Task: estimate the DFT-r2SCAN result for Heusler GaMnRu2 (Fm-3m, No. 225).
Answer: density 10.26 g/cm^3, energy above the lowest-energy combination of other phases -73 meV/atom, cohesion energy 4.99 eV/atom and DOS(EF) 0.43 per eV per atom

Task: estimate the r2SCAN (on a learned potential's structures, which DFT didn't relax again where its forces were small, with any size correction from that potential's own relaxations) result for sodalite-type tetracalcium trialuminate (ion: Li, by: interstitial, directions: 1) (remark: here with no correction for the supercell's size).
Answer: interstitial Li migration barrier along the lowest-energy path 0.62 eV

Task: estimate the BEEF-vdW result for Ca2Ga3 (Fdd2).
Answer: magnetic moment 0.00 Bohr magnetons per atom

Q: What does RPBE give for the (111) surface of NbSi (Cmcm)?
A: The DFT-RPBE adsorption energy Ead of molecularly adsorbed NH3 is -0.49 eV.

Q: What does DFT (LDA) give for A15 GaNb3 (compare: mixture)?
A: The V0 (LDA) is 16.41 Å³/atom and the E_form calculated within the LDA is -0.209 eV/atom.
Experimentally, it has a volume of 17.21 Å³/atom (diffraction).

Task: estimate the DFT-r2SCAN result for the (01-11) surface plane of trigonal Ga2Ni4Ti3 (P-3m1, No. 164) (no spin).
Answer: specific surface energy 2.15 J/m²

Task: estimate the r2SCAN+rVV10 result for rhombohedral WLa6O12 (R-3, No. 148).
Answer: density 6.66 g/cm^3, energy above the lowest-energy combination of other phases -9 meV/atom and cohesion energy 7.11 eV/atom

Q: What does DFT-r2SCAN give for monoclinic IrSr3O6 (P21/c, No. 14)?
A: The magnetic moment is 0.00 Bohr magnetons per atom.

Q: What does HSE06+D3 give for GeSb4S7 (P-3m1)?
A: The calculated minimum vertical gap between the valence and conduction bands is 0.61 eV, the calculated Eg (with SOC) is 0.51 eV, the density is 4.86 g/cm^3 and the energy above the lowest-energy combination of other phases is 94 meV/atom.

Task: estimate the DFT-r2SCAN result for the (112) surface plane of monoclinic AlFe3Mn4 (C2/m, No. 12).
Answer: specific surface energy 1.89 J/m²

Task: estimate the r2SCAN+rVV10 result for tetragonal Sn8Zn4Cd3WSb16 (I-4, No. 82).
Answer: shear modulus of elasticity 22 GPa and elastic modulus 56 GPa

Q: What does the study of a defect (r2SCAN+rVV10, against HSE06's band edges) give for a Se interstitial (Se_i) in cubic ordered Mg0.75Hg0.25Te (P-43m, No. 215)?
A: The E_f(defect) at EF = (EV + EC)/2 for the most favorable chemical potentials is 1.74 eV and the midgap interstitial formation energy E_form relative to the elemental phase is 0.76 eV.

Task: estimate the the study of a defect (r2SCAN, against HSE06's band edges) result for W substituting for Pa (W_Pa) in monoclinic PaLi3S4 (P2/c, No. 13).
Answer: E_f(defect) at EF = (EV + EC)/2 for the most favorable chemical potentials 1.08 eV

Q: What does r2SCAN+U give for monoclinic Mo4Y2O15 (P21/c, No. 14)?
A: The bulk modulus B0 is 47 GPa.

Task: estimate the DFT-PBEsol result for tetragonal Bi16Au12ScLa11 (P-4, No. 81).
Answer: density 11.30 g/cm^3 and energy above the lowest-energy combination of other phases 16 meV/atom

Task: estimate the the study of doping limits (r2SCAN+rVV10, against HSE06's band edges) result for trigonal Bi2Ca2Te5 (P-3m1, No. 164).
Answer: p-type doping limit above the VBM 0.22 eV and n-type doping limit (E_CBM − EF) 0.42 eV